First-principles data

Formula; Symmetry; System; Theory; Result; observed
Li4CuNCl2(1 0 0) surface; Immm; 9.0 Å thin film; DFT (PBEsol); specific surface energy 1.0 J m⁻²; -
La2LuScO6; P-6m2; -; DFT (r2SCAN); electron effective mass 1.02 mₑ; -
Mg3Y3AgZn2; P-62m; -; DFT-LDA; mean density of states in a window of roughly ±0.2 eV centred on E_F 0.937 states/eV per atom; -
CoC4N2H8O4; C2/m; -; HSE06+D3; volume per atom 9 Å³ per atom; volume 8.70 Å³/atom (120 K, diffraction)